First-principles data

δ-Er2S3 [P21/m] by r2SCAN shifted to the HSE06 gap (remark: 4f levels left out) -> calculated absorption onset relative to the band gap 0.78 eV, direct absorption onset at α = 10 μm⁻¹ 3.64 eV, linear absorption coefficient (direct transitions, 589 nm) 0.00 per μm, photovoltaic efficiency limit of a 0.5 μm film from direct optical transitions 4.2 %
EuLi₂SiO₄ [P3₁21] by r²SCAN -> average Bader charge of Li 0.89 e, average Bader charge of Eu 1.58 e, average Bader charge of Si 3.29 e, average Bader charge of O -1.66 e
PuNaS₂ [R3̄m] by r²SCAN -> local magnetic moment on Pu 4.74 μB, local magnetic moment on S -0.06 μB
Co₆La₁₂Sb [Im3̄] by r²SCAN -> La 5d partial density of states at the Fermi level per eV per La atom 0.58, La 4f partial density of states at the Fermi level per eV per La atom 0.057, Co 3d partial density of states at the Fermi level per eV per Co atom 0.42, Sb 5s partial density of states at the Fermi level per eV per Sb atom 0.023, Sb 5p partial density of states at the Fermi level per eV per Sb atom 0.15
ZnMoTi₂ [P4/mmm] by r²SCAN -> first-neighbor distance r(Ti–Mo) 2.69 Å, first-neighbor distance r(Ti–Zn) 2.77 Å
CoCaP₄O₁₂ [C2/c] by HSE -> calculated Eg^dir 5.02 eV
TbCo9Si4 [I4/mcm] by r²SCAN -> volume 12.1 Å^3/atom; vs observed: volume = 12.43 Å³/atom (diffraction)
Co₄Ta₄Si₇ [I4/mmm] by r²SCAN -> DOS at the Fermi level (SOC included) 0.44 per eV per atom, cohesive energy per atom with spin-orbit coupling (SOC) 5.99 eV/atom
NbCu₂SmSr₂O₈ [I4/mcm] by r²SCAN -> elastic stiffness C11 306 GPa, elastic stiffness C12 105 GPa, elastic stiffness C13 76.8 GPa, elastic stiffness C33 207 GPa, elastic stiffness C44 59.9 GPa, elastic stiffness C66 106 GPa
PbCu6O2(SeO3)2Cl5 [C2/m] by r2SCAN+U+rVV10 -> average Bader charge of Pb 1.43 e, average Bader charge of Cu 1.09 e, average Bader charge of Se 2.10 e, average Bader charge of Cl -0.63 e, average Bader charge of O -1.13 e
Al₂Pd₆Sr₃ [Im3̄m] by r²SCAN -> Sr 4d partial density of states at the Fermi level per eV per Sr atom 0.44, Pd 4d partial density of states at the Fermi level per eV per Pd atom 0.17, Al 3p partial density of states at the Fermi level per eV per Al atom 0.48
InYRb₂Cl₆ [P2₁/c] by r2SCAN+rVV10 -> conduction-band density-of-states effective mass 1.1 m_e, NC (300 K) 3e+19 cm⁻³, energy distance from the lowest conduction band to the next 0.00 eV, hole effective mass 1.6 m_e, hole DOS effective mass 2.8 m_e, hole effective density of states (Nv) at 300 K 1.2e+20 cm⁻³
Na3RuO4 [C2/m] by r²SCAN -> hole effective mass at 3° from the a axis 11 m_e, b-axis hole effective mass 38 m_e
Pr₂SiO₄CN₂ [P1̄] by r²SCAN -> n(Pr 5d) per atom summed over filled states 1.2, praseodymium 5d band centre (filled states only, valence band top at zero) -3.55 eV, n(Si 3p) per atom summed over filled states 0.8, silicon 3p band centre (filled states only, valence band top at zero) -4.62 eV, n(C 2p) per atom summed over filled states 1.9, carbon 2p band centre (filled states only, valence band top at zero) -4.54 eV
Ga₄PdLa₅ [P4/mmm] by r²SCAN -> ε″ (interband, 0.5 eV) 46, ε″ (interband, 0.75 eV) 50, ε″ (interband, 1 eV) 52, ε″ (interband, 1.25 eV) 48, ε″ (interband, 1.5 eV) 34, ε″ (interband, 2 eV) 20
PdTiSi [P2₁/m] by r²SCAN -> volume 14.7 Å^3/atom
TiLi₂K₂S₄ [P4₂/mcm] by r²SCAN -> avg. Bader vol. (K) 22.9 Å^3, avg. Bader vol. (Li) 3.5 Å^3, avg. Bader vol. (Ti) 9.9 Å^3, avg. Bader vol. (S) 38.6 Å^3
Au₄Ti₃Zr [P4mm] by r²SCAN -> real part of the dielectric constant at a wavelength of 633 nm 3.2, imaginary part of the dielectric function at 633 nm 26
AuCuCa₂P₂ [P6̄m2] by r²SCAN -> color coordinate L* 74, CIELAB a* (+ red, − green) 0.00, CIE 1976 b* coordinate 3, C* (CIELAB color) 3
PdCuRbS₅ [P2₁/m] by r2SCAN shifted to the HSE06 gap -> calculated absorption onset relative to the band gap 0.03 eV, direct absorption onset at α = 10 μm⁻¹ 2.10 eV, linear absorption coefficient (direct transitions, 589 nm) 11 per μm, photovoltaic efficiency limit of a 0.5 μm film from direct optical transitions 21.3 %
AlGa₂PtSc₃Ge₂ [Amm2] by r²SCAN -> elastic stiffness C11 202 GPa, elastic stiffness C12 72.1 GPa, elastic stiffness C13 75.8 GPa, elastic stiffness C22 154 GPa, elastic stiffness C23 80.9 GPa, elastic stiffness C33 172 GPa
Ba₆Te₃SeI₂ [C2/m] by r2SCAN+rVV10 -> DOS at EF 0.35 per eV per atom
RuCoLaB₂ [I4̄m2] by r²SCAN -> n(La 5d) per atom summed over filled states 1.9, mean energy of the filled lanthanum 5d states measured from the Fermi level -2.70 eV, n(La 4f) per atom summed over filled states 0.2, mean energy of the filled lanthanum 4f states measured from the Fermi level -2.07 eV, n(Co 3d) per atom summed over filled states 7.8, mean energy of the filled cobalt 3d states measured from the Fermi level -1.77 eV
Ga₂Ca₃Ge₂ [Immm] by r²SCAN -> volume 24.0 Å^3/atom